crystal; space group; system; measured; method; remark; result
GeSiN2O; #9; -3% (010) biaxial strain; -; DFT (PBEsol); -; "hole conductivity effective mass (directional harmonic mean) 2.132 m0; mean in-plane stress (negative in compression) -7.945 GPa"
Cr-Ni-Pb compound Cr3NiPb4; #164; -; -; DFT (PBEsol); -; "density of electronic states g(E) within roughly 0.2 eV on either side of the Fermi level 0.851 states/eV per atom; electron spin polarization in an energy window around E_F -20.93 %; maximum site-projected spin moment 3.123 μ_B"
zinc germanium nitride (ZnGeN2); #160; keeping the ZnSiN2 lattice; unstrained ZnGeN2 (Pna21): highest zone-centre phonon = 785.9 cm⁻¹ (single crystal, polarized micro-Raman); DFT (PBEsol); without LO-TO splitting; highest optical phonon frequency at Γ 850 cm-1
cadmium indium gallium oxide Cd2InGa3O8; #166; -; -; MACE-MPA-0 (machine-learned potential); -; cell volume per atom 12.5 Å³/atom
cubic gadolinia; -; -; formation enthalpy = -1818 kJ/mol; DFT (r2SCAN); doubtful: it includes the strain energy of another functional's geometry; E_form -3.72 eV per atom
Sn2Sb2Te5; P-1; P-1 order with 50% unlike pairs; -; DFT (PBE); doubtful: it includes the strain energy of another functional's geometry; energy difference ΔE with respect to the Cm ordered configuration -2.695 meV per atom
RuIr2Co; C2/m; +1.6% biaxial strain in the (001) plane; -; MACE-MPA-0 (machine-learned potential); -; cell volume per atom 13.9 Å³/atom
tantalum niobium carbide Ta3NbC4; #12; [010] axis strained uniaxially by -0.8%; -; DFT-LDA; -; calculated bandgap 0.00 eV
CdSiO3; R32; -; CdSiO3 (P21/c): volume = 12.62 Å³/atom (293 K, diffraction); MACE-MPA-0 (machine-learned potential); -; cell volume per atom 10.5 Å³/atom
Mn-Fe-Ga-Bi compound Mn3Fe3GaBi; #187; -; -; AM05; -; magnetic moment 1.53 μB/atom
zinc iron nickel oxide ZnFeNiO4; #74; -0.5% (100) biaxial strain; -; DFT (PBE); -; "a 5.831 angstrom; unit-cell edge length b 5.797 angstrom; c 8.321 angstrom; density 5.760 g cm⁻³; average nearest-neighbor distance 1.921 angstrom; minimum first-shell coordination distance d_min of Ni 1.974 angstrom"
lead germanide PbGe; #216; -; -; DFT (r2SCAN); -; density of electronic states g(E) within roughly 0.2 eV on either side of the Fermi level 0.139 states/eV per atom
Sc6SSe4Te4; -; free-standing 2D crystal; -; DFT (PBEsol); -; E_form -1.45 eV per atom
MnI2; C2/m; -; -; rev-vdW-DF2; -; cell volume per atom 32.7 Å³/atom
Ge4SSe2Te; #6; [010] axis strained uniaxially by -1.5%; -; rev-vdW-DF2; -; "largest S–ligand distance in the first coordination shell 2.509 angstrom; strain averaged over the two transverse directions 0.666 %"
tin tungsten oxide SnWO5; #31; -3% (001) biaxial strain; -; DFT (PBE); -; "largest O–ligand distance in the first coordination shell 2.178 angstrom; (001) out-of-plane strain 3.895 %"
Sn2GeSiO8; #35; -; -; DFT (PBEsol); -; cell volume per atom 10.3 Å³/atom
Pd2RuNiGe2; P-6m2; -; -; DFT (PBEsol); -; cell volume per atom 13.7 Å³/atom
Se3Cl2; #14; [100] axis strained uniaxially by -1.2%; -; PBE+D3(BJ); doubtful; hole conductivity effective mass (directional harmonic mean) 1.798 m0
luzonite AlGa3As4; #215; -; Ga0.75Al0.25As (alloy, F-43m): band gap = 1.81 eV (film, 300 K, direct, reflectivity); DFT (PBE); -; calculated min. direct gap 0.530 eV
corundum-type gallium(III) oxide; -; +2% uniaxial deformation along [0001], cell otherwise fixed; -; PET-OMAD-S (machine-learned potential); -; "E(ε) − E(0) 3.935 meV per atom; uniaxial stress (+ tensile, − compressive) 6.379 GPa"
yttrium scandium aluminum oxide Y2ScAlO6; #187; P = 1.5 GPa; -; DFT (PBEsol); -; "lowest zone-centre optic mode frequency (negative when imaginary) 102.2 cm-1; average high-frequency dielectric constant 4.085; zero-frequency electronic refractive index (directional average) 2.021; n_e − n_o -0.019"
SnSi2; Fm-3m; -; -; PW91; -; "density of electronic states g(E) within roughly 0.2 eV on either side of the Fermi level 0.614 states/eV per atom; avg. Fermi velocity v_F 10.48 10⁵ m/s"
titania (TiO2); #225; keeping the HfO2 lattice; -; DFT (PBE); -; "average nearest-neighbor distance 2.200 angstrom; avg. NN distance at the Ti site (8 neighbors) 2.200 angstrom"
B2 RuAl; Pm-3m; +1% biaxial strain in the (111) plane; -; DFT-LDA; -; "density of electronic states g(E) within roughly 0.2 eV on either side of the Fermi level 0.780 states/eV per atom; avg. Fermi velocity v_F 5.637 10⁵ m/s; E(ε) − E(0) 3.630 meV per atom; mean in-plane stress (negative in compression) 4.508 GPa"
lead ruthenium zirconium oxide PbRu2ZrO6; #123; -; -; MACE-MPA-0 (machine-learned potential); -; cell volume per atom 12.3 Å³/atom
Ti2SiGe; C2/m; -2.4% biaxial strain in the (010) plane; -; DFT (PBEsol); -; "largest Ge–ligand distance in the first coordination shell 2.987 angstrom; (010) out-of-plane strain 2.421 %"
yttrium scandium nitride YScN2; #123; -; -; DFT-LDA; -; cell volume per atom 12.5 Å³/atom
Cs2Zn3ZrF12; R-3m; +2.4% biaxial strain in the (0001) plane; -; DFT-LDA; -; cell volume per atom 16.5 Å³/atom
Sb2Se2Te; R3m; -1% biaxial strain in the (0001) plane; -; PBE+D3(BJ); -; "E(ε) − E(0) 1.555 meV per atom; mean in-plane stress (negative in compression) -0.881 GPa"
Er-Zn compound ErZn5; #191; -1.5% uniaxial deformation along [0001], cell otherwise fixed; -; DFT (PBE); doubtful: the cells may be in different spin or electronic states, so their differences needn't come from the stated change; magnetic moment 0.43 μB/atom
lead titanium hafnium oxide Pb2TiHfO6; #123; -; -; DFT (PBEsol); -; cell volume per atom 13.1 Å³/atom